Computed values

According to DFT-LDA, Al1 Cu1 La2 [#123] (remark: doubtful: it includes the strain energy of another functional's geometry) has an E_f of -0.2 eV atom⁻¹.

At the r2SCAN meta-GGA level, Au1 Bi1 Hg2 [#216] shows an atomic volume of 24 A^3/atom.

According to DFT (PBE), sulvanite-type Cu₃TaSe₄ has a calculated lowest direct bandgap of 2.049 eV.

Measurements on Al2 O3 (R-3c) find a shear modulus of 163.2 GPa (295 K, Voigt-Reuss-Hill average of measured elastic constants). Measurements on Al2 O3 (alumina) find a Poisson's ratio of 0.22 (298 K). Measurements on Al2 O3 (sapphire, R-3c) find a longitudinal speed of sound of 10.86 km/s. Measurements on Al2 O3 (α, R-3c) find a Young's modulus of 390 GPa (ceramic). At the DFT (PBEsol) level, Al2 O3 [#148] shows a Voigt–Reuss–Hill shear modulus of 130.6 GPa, a Young's modulus E in the Hill approximation of 321.0 GPa, a relative energy E_rel (reference: C2/m structure) of 36.28 meV/atom, an isotropic Poisson ratio (VRH) of 0.229 and a polycrystalline longitudinal sound velocity of 9.953 km/s.

At the PET-OMat-S (machine-learned potential) level, Cd2BVO6 [R3] shows a minimum optical phonon frequency ω_min at the Γ point (imaginary modes negative) of 73.96 cm-1.

According to MACE-MPA-0 (machine-learned potential), LaSc2SbO6 [R32] has an atomic volume of 13 A^3/atom.

According to DFT (PBEsol), Ca1 Fe2 P2 [#139] has a near-Fermi-level density of states (DOS, window half-width ≈ 0.2 eV) of 0.410 states/eV per atom, an isotropically averaged Drude plasma energy of 3.597 eV, an intraband plasma energy for polarisation parallel to the basal plane of 3.275 eV, a free-carrier plasma energy in the c direction of 4.166 eV, a ρ × λ (directional average) of 16.52 10⁻¹⁶ Ω m² and a basal-plane ρλ of 19.41 10⁻¹⁶ Ω m².

According to DFT (PBE), forsterite (Mg₂SiO₄) [#62] (+0.75% uniaxial strain along [100]) has a hole effective mass (harmonic mean over directions) of 2.243 m₀, an elastic strain energy of 0.234 meV/atom and an axial stress under uniaxial loading (tensile positive) of 1.173 GPa.

In the lab, HfMn6Sn6 (P6/mmm) shows an ordered moment of 2.18 μB (for Mn, at 2 K, by neutron diffraction). At the MS2 level, HfMn6Sn6 [P6/mmm] (spins alternating (10-11) planes) shows a near-Fermi-level density of states (DOS, window half-width ≈ 0.4 eV) of 0.746 states/eV per atom and a largest on-site spin moment of 3.339 μ_B.

At the SevenNet-l3i5 (machine-learned potential) level, Bi2 C1 Se1 [#8] (remark: doubtful: this method may have relaxed the cell to another structure than the given one; without LO-TO splitting) shows an ω_max(Γ) of 342 cm-1.

According to LDA+SOC, Al1 B3 N4 [#187] has a calculated lowest direct bandgap of 2.335 eV.

According to r2SCAN meta-GGA, Nb1 O6 Rb2 Ta1 [#25] (at 5 GPa) (remark: doubtful) has a hole effective mass (harmonic mean over directions) of 1.449 m₀.

According to PET-OMat-S (machine-learned potential), GeSi3 [C2/m] (at 3 GPa) has a minimum optical phonon frequency ω_min at the Γ point (imaginary modes negative) of 87.33 cm-1.

According to PBE+D3(BJ), ordered Mo₀.₇₅W₀.₂₅Se₂ [#25] has a theoretical density of 7.737 g/cm3, a ⟨dNN⟩ of 2.527 Å, a unit-cell parameter a of 3.277 Å, a length of lattice vector b of 12.73 Å, a unit-cell parameter c of 5.676 Å and a ⟨d⟩ from the W site to its 6 NNs of 2.531 Å.

According to r2SCAN meta-GGA, ordered FeS₀.₅Se₀.₅ [#99] (remark: doubtful) has a near-Fermi-level density of states (DOS, window half-width ≈ 0.2 eV) of 0.568 states/eV per atom and a mean magnitude of the group velocity on the Fermi surface of 2.929 10⁵ m/s.

At the DFT (PBE) level, Al5 Ir1 [#167] shows a near-Fermi-level density of states (DOS, window half-width ≈ 0.4 eV) of 0.411 states/eV per atom.